Calculated properties

zinc blende ZnO by LDA → Voigt–Reuss–Hill shear modulus 42.36 GPa, E_Hill 116.9 GPa, ΔE relative to the WZ phase 6.36 meV/atom; vs measured: ZnO (P63mc): Young's modulus 127 GPa (ceramic, 298 K, extrapolated to zero porosity); ZnO (zincite, P63mc): shear modulus 46.3 GPa (single crystal, 298 K, constant electric field)
Zn2SnHfO6 (zinc tin hafnium oxide) (R3) by MACE-MPA-0 (machine-learned potential) → Voigt–Reuss–Hill shear modulus 78.88 GPa, E_Hill 197.1 GPa, elastic constant C11 277.1 GPa, elastic constant C12 107.4 GPa, elastic constant C13 70.22 GPa, elastic constant C33 173.8 GPa
Ba2TiPbO6 (barium titanium lead oxide) (Fm-3m) by GGA-PBEsol → Voigt–Reuss–Hill shear modulus 86.36 GPa, E_Hill 216.6 GPa, elastic constant C11 265.4 GPa, elastic constant C12 87.47 GPa, elastic constant C44 84.65 GPa
HfN (Fm-3m), on the lattice of InN by PET-OMAD-S (machine-learned potential) → Voigt–Reuss–Hill shear modulus 118.3 GPa, E_Hill 286.4 GPa, elastic constant C11 349.1 GPa, elastic constant C12 72.78 GPa, elastic constant C44 106.6 GPa, VRH Poisson's ratio 0.211; vs measured: unstrained HfN (Fm-3m): C11 679 GPa (295 K, neutron scattering), C44 150 GPa (295 K, neutron scattering); unstrained HfN (NaCl type, Fm-3m): Young's modulus 464 GPa; unstrained HfN (cubic, Fm-3m): shear modulus 202 GPa, Poisson's ratio 0.25; unstrained HfN (rock salt, Fm-3m): C12 119 GPa
Ca3ZnO4 (calcium zinc oxide) (Pm-3m) by GGA-PBE → Voigt–Reuss–Hill shear modulus 73.21 GPa, E_Hill 180.6 GPa, relative energy vs. the Imm2 polymorph -20.70 meV/atom, VRH Poisson's ratio 0.233, longitudinal sound velocity vl (polycrystalline) 7.335 km/s
SnSi2Ge3 (P3m1) by GFN1-xTB (tight binding) → Voigt–Reuss–Hill shear modulus 31.59 GPa, E_Hill 82.26 GPa, elastic constant C11 114.8 GPa, elastic constant C12 47.30 GPa, elastic constant C13 42.38 GPa, elastic constant C33 130.6 GPa
BeTiCTe (I2_12_12_1) by PET-MAD-S 1.6 (machine-learned potential) (remark: doubtful: it relaxed to a cell whose proportions differ from the given one's by over 8%) → Voigt–Reuss–Hill shear modulus 10.34 GPa, E_Hill 29.67 GPa, VRH Poisson's ratio 0.435, longitudinal sound velocity vl (polycrystalline) 4.389 km/s, S-wave velocity of the polycrystalline material 1.492 km/s, Debye temperature from elastic constants 194.4 K
Lu3Mn3Ga2Si (lutetium manganese gallium silicide) (P-6) by PET-OMat-S (machine-learned potential) → Voigt–Reuss–Hill shear modulus 45.56 GPa, E_Hill 114.8 GPa, elastic constant C11 124.6 GPa, elastic constant C12 44.86 GPa, elastic constant C13 65.88 GPa, elastic constant C33 117.0 GPa
KSn2AsBr2 (P-6m2) by GGA-PBEsol (remark: doubtful) → Voigt–Reuss–Hill shear modulus 13.35 GPa, E_Hill 35.20 GPa, elastic constant C11 42.52 GPa, elastic constant C12 25.28 GPa, elastic constant C13 24.02 GPa, elastic constant C33 62.67 GPa
Al4HfTaC5 (aluminum hafnium tantalum carbide) (R3m) by MACE-MPA-0 (machine-learned potential) → Voigt–Reuss–Hill shear modulus 117.3 GPa, E_Hill 298.6 GPa, elastic constant C11 419.5 GPa, elastic constant C12 177.5 GPa, elastic constant C13 114.0 GPa, elastic constant C33 345.2 GPa
YScN2 (yttrium scandium nitride) (P4/mmm) by GGA-PBE → Voigt–Reuss–Hill shear modulus 132.6 GPa, E_Hill 317.1 GPa, elastic constant C11 351.3 GPa, elastic constant C12 78.08 GPa, elastic constant C13 89.62 GPa, elastic constant C33 345.9 GPa
ScGa5N6 (scandium gallium nitride) (Cm) by MACE-MPA-0 (machine-learned potential) → Voigt–Reuss–Hill shear modulus 83.54 GPa, E_Hill 211.5 GPa, VRH Poisson's ratio 0.266, longitudinal sound velocity vl (polycrystalline) 6.919 km/s, S-wave velocity of the polycrystalline material 3.907 km/s, Debye temperature from elastic constants 563.9 K